Simulation summary

Compound & Space group & experiment & Theory & Volume per atom [A^3/atom] \\
\hline
Ga5P3NAs & Cm & - & PET-MAD-S 1.6 (machine-learned potential) & 18.6 \\
dicopper tin trisulfide (Cu2SnS3) & Cc & volume 20.06 Å³/atom (293 K, diffraction) & PBEsol & 20.0 \\
cubic CaTiO3 & Pm-3m & CaTiO3 (Pnma): volume 11.17 Å³/atom (diffraction) & PBEsol & 11.3 \\
Bi4Te3SSe2 & Pm & - & PBE+D3(BJ) & 30.3 \\
C40 tantalum disilicide & P6_422 & volume 14.47 Å³/atom (diffraction) & PBE & 14.7 \\
Y2ScAlN4 & R3m & - & PET-OMAD-S (machine-learned potential) & 12.0 \\
Pd4Pt2Si3 & Amm2 & - & PBE & 14.6 \\
TiMo & Cmmm & - & LDA & 15.0 \\